DFT results

With MACE-MPA-0 (machine-learned potential), we obtain for AsGa2N (P3m1) a cell volume per atom of 17.3 Å³ per atom.

Calculations on a (10-10)-oriented surface of AlN3Sc2 (P-3m1) (film thickness 13.4 Å) with HSEsol yield a calculated min. direct gap of 1.842 eV.

With DFT (PBE), we obtain for a (1 1 1)-oriented surface of L12 Co3Ti (Pm-3m) (film thickness 8.2 Å) (remark: doubtful: it includes the strain energy of another functional's geometry) a specific surface energy of 2.26 J/m^2.

With r2SCAN meta-GGA, we obtain for a (0 1 0)-oriented surface of Nb2S5 (Pmmn) (film thickness 22.6 Å) a work function of 5.56 eV.

Calculations on Se substituting for Cl in a sheet of AlCl3 (under +1% of biaxial strain in its plane, 16.7% Se) with PBEsol+D3(BJ) yield a calculated widest band gap in the vicinity of the Fermi level of 3.552 eV and a calculated energy gap between occupied and unoccupied states of 0.555 eV.

Calculations on the neutral O interstitial in diiridium phosphide (Fm-3m) (periodic cell with 24 atoms) with revPBE yield a density of states within about 0.4 eV of the Fermi energy of 0.374 states/eV per atom.

In experiments on AlP (F-43m), the bulk modulus is 95 GPa. Calculations on zinc-blende AlP (F-43m) with PBE+D4 yield a bulk elastic modulus of 89 GPa.

Calculations on a substitutional N impurity at the O site (site 1 of 4) in Ag3Ba2LaO7 (Pmmm) (14.3% N substitution) with WC yield a density of states within about 0.4 eV of the Fermi energy of 0.443 states/eV per atom.

Experimentally, AlNaO6Si2 (C2/c) has a volume of 10.06 Å³/atom (diffraction). With MACE-MPA-0 (machine-learned potential), we obtain for jadeite (AlNaO6Si2) (C2/c) a cell volume per atom of 10.5 Å³ per atom.

Calculations on a (1 1 0)-oriented surface of ordered Sc0.5In0.5N (P4/mmm) (film thickness 11.4 Å) with PBE0 (remark: doubtful: the step to a band edge, which was taken from another method's bands, may not hold here) yield a calculated energy gap of 1.66 eV.

With rev-vdW-DF2, we obtain for GaAlSeS2 (Cm) an electron effective mass of 0.60 m0.

Calculations on a neutral In-site vacancy (next to 4 Sb) in Al3In3P2Sb4 (P3m1) (36-atom cell, μi = μi(pure element)) with SevenNet-l3i5 (machine-learned potential) yield an E_form of 0.60 eV.